1. C₁₀H₆Cl₂N₂S₂ (space group P1̄), at p = 1 GPa: DD-r²SCANH calculated band-gap energy 4.48 eV
2. ordered Mg₀.₅Cd₀.₅Zn₂P₂ (space group C2/m): vdW-DF-cx calculated band-gap energy 0.00 eV
3. Rb2PdS2 (space group Cmc21): HSE calculated band-gap energy 2.29 eV
4. Pd₆AuCu (space group P4/mmm), uniaxially strained by +1.2% along [001]: HSE calculated band-gap energy 0.00 eV
5. GaAl₆NSb₆ (space group Cm): GGA-PBEsol calculated band-gap energy 0.00 eV
6. carbon dioxide-III: HSE06+D3 calculated band-gap energy 8.33 eV
7. CrSn₂O₆ (space group P4₂/mnm), uniaxial ε_[110] = -2.4%, ε⊥ = 0: HSE calculated band-gap energy 2.24 eV
8. AgFe₂SbTe₄ (space group Fmm2): r²SCAN (remark: not the ground state) calculated band-gap energy 0.00 eV
9. ordered Cs₀.₅K₀.₅O (space group C2/c): HLE17 calculated band-gap energy 3.47 eV
10. Ca₃Ti₂O₇ (space group I4/mmm): HSE calculated band-gap energy 3.40 eV; vs experiment: Ca3Ti2O7 (Cmc21): band gap = 3.94 eV (single crystal, 300 K, optical absorption)
11. RuAgCu₂ (space group P2/m), lattice fixed to that of NiAgCu₂: HSE calculated band-gap energy 0.00 eV
12. In2AlGaSe6 (space group P1), +2.25% uniaxial strain along [001], other dimensions held: r²SCAN calculated band-gap energy 1.46 eV
13. InAlPAs (space group P3m1): HSE calculated band-gap energy 1.62 eV
14. LaScPtFeZn₄ (space group Amm2): r²SCAN+rVV10 calculated band-gap energy 0.00 eV
15. Sr₃Lu₂O₅Te (space group P4/mmm), lattice fixed to that of Sr₃Sc₂O₅Te: GGA-PBEsol calculated band-gap energy 2.05 eV
16. Hg4P6N12S (space group I-43m): GW (G₀W₀@r²SCAN) calculated band-gap energy 3.39 eV
17. Cu₂CdIn₂Se₅ (space group Cm), (001)-plane biaxial strain: +0.8%: GGA-PBEsol calculated band-gap energy 0.00 eV
18. Hf₂ZrSiC₄ (space group P3m1), 20% unlike-species pairs, P3m1 ordering: RS-DDH+SOC calculated band-gap energy 1.55 eV
19. ordered Ga₀.₅Al₀.₅Sb₀.₂₅As₀.₇₅ (space group P3m1): HISS calculated band-gap energy 1.05 eV
20. Sr3ZnO4 (space group Amm2): r²SCAN calculated band-gap energy 2.21 eV
21. Y₂Sb₂Te₃ (space group R3̄m): rVV10 calculated band-gap energy 0.00 eV
22. Ta₂Se (space group P4/nmm): DFT-LDA calculated band-gap energy 0.00 eV; vs experiment: band gap = 0 eV (a metal, no gap)
23. TiIrRhGa (space group I4̄m2): PBEsol+DMFT calculated band-gap energy 0.00 eV
24. ordered HfGe₀.₅Si₀.₅O₄ (space group P4̄m2), (001)-plane biaxial strain: +1.5%: GW (G₀W₀@PBEsol) calculated band-gap energy 4.85 eV
25. MoS2 (space group P-6m2): PBEsol+DMFT calculated band-gap energy 1.03 eV
26. BaAl₄Se₇ (space group C2/c): r²SCAN+rVV10 calculated band-gap energy 2.26 eV
27. GdOCl (space group P4/nmm), +3% uniaxial strain along [001]: B3LYP calculated band-gap energy 6.19 eV
28. GeAs₄STe₆ (space group P3̄m1), (0001)-plane biaxial strain: +1.5%: LDA (VWN) calculated band-gap energy 0.23 eV
29. silver aluminum sulfide (AgAlS₂) (space group R3m): SCAN calculated band-gap energy 2.17 eV; vs experiment: AgAlS2 (chalcopyrite, I-42d): band gap = 3.13 eV
30. ordered PbHgS₁.₅Te₀.₅ (space group Pmmm), lattice fixed to that of Cd₂Hg₂S₃Te: r²SCAN calculated band-gap energy 0.00 eV
31. NaBaCdSb (space group F4̄3m): DFT-LDA calculated band-gap energy 0.52 eV
32. AgCuHgGeS₄ (space group Ama2): HSE calculated band-gap energy 0.00 eV